Computed values

formula & symmetry & system & theory & remark & result & measured \\
\hline
CsCl-type FeAl & - & - & BLYP & - & bulk modulus B$_0$ 162 GPa & bulk modulus = 138 GPa (298 K, isothermal) \\
inverse spinel MgFe$_2$O$_4$ & Imma & - & PBE+U & the highest polar mode's & frequency of the q = 0 transverse optical mode 639 1/cm & - \\
3C-SiC & - & - & HSE06+D3 & of the electrons alone, at long wavelengths & n 2.51; birefringence δ 0.000 & refractive index = 2.7 (3C, at 500 nm); SiC (phase not stated): size of the birefringence = 0.043 (single crystal, at 589 nm) \\
β-Bi$_2$Mo$_2$O$_9$ & - & - & r²SCAN+D3 & D3 may have made this false & a-axis lattice constant 11.813 Å; lattice parameter b 10.776 Å; lattice parameter c 16.744 Å; interaxial angle β 134.66 ° & - \\
fluorite CaF$_2$ & - & - & revTPSS & - & bulk modulus B$_0$ 81 GPa & bulk modulus = 84 GPa \\
K$_4$Nb$_2$S$_{11}$ & Pca2$_1$ & - & SCAN & - & a-axis lattice constant 13.210 Å; lattice parameter b 7.452 Å; lattice parameter c 17.986 Å & a = 13.107, b = 7.471, c = 17.966 Å (293 K, diffraction, on the paper's own axes) \\
cementite (Fe$_3$C) & Pnma & - & BLYP & - & spin moment per Fe atom 1.89 μB & - \\
monoclinic double perovskite Sr$_2$YNbO$_6$ & - & - & PBE0 & - & high-frequency dielectric constant ε$_∞$ 3.98 & - \\
zincospiroffite (Zn$_2$Te$_3$O$_8$) & - & - & DFT-PBE & of the electrons alone, at long wavelengths & n 2.08; birefringence δ 0.296 & - \\
RbAuCl$_4$ & C2/c & on the r2SCAN+rVV10 structure & QSGW with the vertex & - & calculated electronic band gap 4.83 eV & optical gap = 2.37 eV (layered ABX4 type, monoclinic, powder absorption spectroscopy) \\
CdCl2-type CoCl$_2$ & R-3m & - & r²SCAN0 & - & volume 22.1 Å³/atom & volume = 21.09 Å³/atom (diffraction) \\
ZnCr2O4 & Fd-3m & - & revTPSS & - & elastic stiffness coefficient c$_{33}$ 256 GPa; elastic stiffness coefficient c$_{44}$ 71.1 GPa; elastic stiffness coefficient c$_{66}$ 71.1 GPa & - \\